Within DFT (PBE), TiMoAl6 (P4/mmm) (+2% uniaxial deformation along [001]) is found to have a V/N of 15.6 A^3/atom.
Ba3ZrTi2O9 (Cmm2) (at 10 GPa) was studied in rigid-ion Morse (force field) (remark: doubtful), where its V/N equals 12.8 A^3/atom.
Within MACE-MPA-0 (machine-learned potential), Fe7CoNi6 (P4/mmm) is found to have a V/N of 11.4 A^3/atom.
TaSi3C4 (P3m1) was studied in DFT (PBE), where its V/N equals 11.4 A^3/atom.
In the lab, unstrained GaAs (F-43m) shows a volume of 22.59 Å³/atom (diffraction). Within PW91, wurtzite GaAs (+1.5% uniaxial deformation along [0001]) is found to have a V/N of 24.0 A^3/atom.
Within DFT-LDA, Mg2Ag3In3 (P-6m2) ((0001) plane strained biaxially by -1.2%) is found to have a V/N of 18.8 A^3/atom.
When TaC (Fm-3m) is measured, the volume is 11.04 Å³/atom (diffraction). WC-type TaC was studied in revPBE, where its V/N equals 11.7 A^3/atom.
Within DFT (PBE), Ca8ZnSnO10 (R-3m) is found to have a V/N of 14.0 A^3/atom.